First-principles data

At the vdW-DF-cx level, CuGeO2 (P4/nmm) shows a V/N of 12.9 A^3/atom.

At the SevenNet-0 (machine-learned potential) level, Y3GaN4 (R-3m) shows a V/N of 13.5 A^3/atom.

According to PBE, rutile-type ZrO2 (P4_2/mnm) (+2.4% equibiaxial strain in (100)) has a V/N of 13.3 A^3/atom. Measurements on unstrained ZrO2 (P21/c) find a volume of 11.74 Å³/atom (diffraction).

According to PBE+U, KNaMnF5 (C2/m) has a V/N of 15.5 A^3/atom.